Calculated properties

Q: What does DFT-r2SCAN give for Cu3Au-type MnPt3?
A: The elastic stiffness coefficient c12 is 182.8 GPa, the elastic stiffness coefficient c44 is 120.2 GPa, the largest on-site spin moment is 4.043 μB, the Poisson's ratio (Hill) is 0.315, the longitudinal sound velocity v_l (polycrystalline) is 4.486 km s⁻¹ and the transverse wave speed c_T in a polycrystalline solid is 2.329 km s⁻¹.
Measurements on it find an ordered moment of 3.6 μB (for Mn, 77 K, neutron diffraction with magnetization).

Task: estimate the PET-OMAD-S+D3(BJ) (machine-learned potential) result for ordered MoSe1.5Te0.5 in P3m1 ((0001) plane strained biaxially by +1.2%).
Answer: E_strain 3.704 meV/atom and average in-plane stress (σ_xx + σ_yy)/2 (tensile > 0) 2.525 GPa

Task: estimate the r²SCAN+D3(BJ) result for AgAlSSe in R3m (biaxially strained by +3% in the (0001) plane, cell otherwise fixed).
Answer: lowest optical phonon frequency at Γ (imaginary shown as negative) 49.16 cm^-1

Q: What does PET-OMAD-S (machine-learned potential) give for ordered CsCaCl2.5Br0.5 in Cmmm (remark: without LO-TO splitting)?
A: The top zone-centre optical mode is 265 cm^-1.

Q: What does SevenNet-0+D3(BJ) (machine-learned potential) give for CaLa2ZrO6 in P21/c?
A: The enthalpy of formation is -3.42 eV per atom.

Task: estimate the DFT (LDA) result for MoVS4 in P-6m2 (at 0.5 GPa) (remark: doubtful).
Answer: V/N 16.1 A^3/atom

Q: What does DFT-r2SCAN give for Ti3Zn in Pm-3m (lattice parameters set to Ti3Au values) (remark: doubtful)?
A: The D(E_F) is 1.124 states/eV per atom.

Q: What does SevenNet-l3i5 (machine-learned potential) give for ordered LiTa0.5Nb0.5S3 in R-3?
A: The G_VRH is 30.70 GPa, the VRH-averaged elastic modulus E is 77.84 GPa, the elastic stiffness coefficient c11 is 87.59 GPa, the elastic stiffness coefficient c12 is 26.90 GPa, the elastic stiffness coefficient c13 is 44.23 GPa and the elastic stiffness coefficient c33 is 105.5 GPa.

Q: What does PBE+D3(BJ) give for rock salt LiBr (1.5 GPa) (remark: doubtful)?
A: The hole eff. mass (directional harmonic avg.) is 0.957 m_0.

Task: estimate the DFT-PBE result for Au3Ag2Cu2Al2 in P3m1 (remark: doubtful: it includes the strain energy of another functional's geometry).
Answer: enthalpy of formation -0.13 eV per atom

Task: estimate the PET-OMAD-S (machine-learned potential) result for CaTi2SnS6 in P4/mmm.
Answer: lowest optical phonon frequency at Γ (imaginary shown as negative) -154.3 cm^-1

Q: What does DFT-PBEsol give for AgCoO2 in R-3m (sheared by +1.5% between the [0001] and [11-20] axes)?
A: The lowest optical phonon frequency at Γ (imaginary shown as negative) is 89.53 cm^-1.

Task: estimate the DFT (LDA) result for PbSnSSe in R3m.
Answer: enthalpy of formation -0.32 eV per atom

Q: What does PET-OMat-S (machine-learned potential) give for LaAl2N3 in P-3m1?
A: The enthalpy of formation is -0.91 eV per atom.

Q: What does DFT-PBE give for CuAu-ordered GaAs0.5P0.5 in P-4m2 ((001) plane strained biaxially by +3%)?
A: The lattice constant a is 4.096 angstrom, the c-axis lattice parameter is 5.480 angstrom, the mass per unit volume is 4.431 g cm⁻³, the ⟨d_NN⟩ is 2.450 angstrom, the shortest As–X distance (X in the first shell) is 2.492 angstrom and the first-shell As bond distance (max.) is 2.492 angstrom.

Task: estimate the DFT-PBE result for Ca5NiCu4 in P21/m.
Answer: magnetic moment 0.00 μB/atom